First-principles data

With Tersoff (force field), we obtain for ordered Si0.5Ge0.5 in P-6m2 (biaxially strained by -3.6% in the (10-10) plane) a volume of 20.2 Å³/atom. With DFT-PBEsol, we obtain for La2O2Te in I4/mmm (+3% biaxial strain in the (001) plane) a volume of 22.3 Å³/atom. In experiments on unstrained La2O2Te (I4/mmm), the volume is 22.26 Å³/atom (diffraction). Calculations on AlB2-type ZrB2 with DFT-PBEsol yield a volume of 10.1 Å³/atom. As measured, it has a volume of 10.18 Å³/atom (diffraction). With TPSS, we obtain for cubic BAs in F-43m a volume of 13.9 Å³/atom. Experiment gives it a volume of 13.63 Å³/atom (diffraction). Calculations on zinc blende InSb in F-43m (at p = 2 GPa) with PET-OMAD-S (machine-learned potential) yield a volume of 33.0 Å³/atom. As measured, InSb (F-43m) at ambient pressure has a volume of 34.12 Å³/atom (diffraction). With PET-OMAD-S (machine-learned potential), we obtain for BiNaSe2 in R-3m a volume of 26.4 Å³/atom. Calculations on ordered Sc0.5In0.5N in P4/mmm with MS2 yield a volume of 12.0 Å³/atom. Calculations on antifluorite Rb2Te in Fm-3m (-2% uniaxial strain along [001]) with DFT-PBE yield a volume of 52.4 Å³/atom. Calculations on perovskite-type Rh3LaB with DFT-PBEsol yield a volume of 15.1 Å³/atom. Experiment gives Rh3LaB (Pm-3m) a volume of 15.42 Å³/atom (diffraction). Calculations on AlB2-type MgB2 in P6/mmm (at 5 GPa) with DFT-PBEsol yield a volume of 9.2 Å³/atom. Experiment gives MgB2 (P6/mmm) at ambient pressure a volume of 9.68 Å³/atom (diffraction). With DFT-PBEsol, we obtain for NaSbSe2 in R-3m a volume of 25.4 Å³/atom. With PET-OMAD-S (machine-learned potential), we obtain for hcp Hf a volume of 21.7 Å³/atom. In the lab, it shows a volume of 22.35 Å³/atom (diffraction).